{"compound": "PdSeO3", "space_group": "P2_1/m, #11", "system": "ε_biax = -0.8% in the (001) plane", "observed": "unstrained PdSeO3 (P21/m): volume 15.14 Å³/atom (193 K, diffraction)", "method": "r2SCAN+rVV10", "volume [Å³ per atom]": 14.9}